Simulation summary

trirutile zinc tantalate by LDA → electron band mass 0.90 m_e
Mg2CdZn5Se8 (R3m), -3% biaxial strain in the (0001) plane, other dimensions held by PBE → electron band mass 0.11 m_e
BaPd2SbBi (Pmm2), +2.4% biaxial strain in the (001) plane by r2SCAN → density of electronic states g(E) within roughly 0.2 eV on either side of the Fermi level 0.531 states/eV per atom
Al3GaTe4 (I422), at 6 GPa by PBEsol → volume 22.9 Å³ per atom
BaCdMgTeO6 (F-43m) by HSE06@PBE → computed energy band gap 1.85 eV
K3Cr2Co2O8 (Pmmn) by r2SCAN → total magnetic moment per atom 0.03 μB per atom
Zn4Se2STe (Pm), -1.5% biaxial strain in the (010) plane by HSE06@PBE → computed energy band gap 1.89 eV
NbTi3O8 (P63mc) by PBEsol → formation energy -2.94 eV/atom
MgZnO2 (I41/amd), +1% uniaxial strain along [100], other dimensions held by RPBE → computed energy band gap 2.01 eV [lab value: MgZnO2 (alloy, P63mc): band gap = 4.5 eV (film)]
Bi2Te2Se, 2D slab, +1.5% biaxial strain in its plane by HSE06@PBE → computed energy band gap 1.22 eV
SiGe (C2/c), at 0.5 GPa by GFN1-xTB (tight binding) → electron band mass 0.31 m_e
cesium zirconium iodide (Fm-3m), -1.6% biaxial strain in the (001) plane by LDA → strain-induced change in total energy 1.736 meV atom⁻¹, avg. in-plane stress (+ = tension) -0.471 GPa
CdZnSe2 (R3m), +2% biaxial strain in the (0001) plane by Stillinger-Weber (force field) (remark: without LO-TO splitting) → highest-frequency Γ mode without LO–TO splitting 310 cm⁻¹
ScTiAl2O6 (P-3m1), on the lattice of ScYAl2O6 by PBE → total magnetic moment per atom 0.10 μB per atom
germanium telluride, 2D slab by PBE → avg. NN distance r_NN 2.737 Å, thickness between the outermost atoms 3.043 Å, length of lattice vector a 4.238 Å, b-axis length 4.372 Å, average distance from the Te site to its 3 nearest neighbors 2.829 Å
geikielite (magnesium titanate) (R-3) by mBJ (remark: doubtful) → hole effective mass (harmonic mean over directions) 2.916 m_e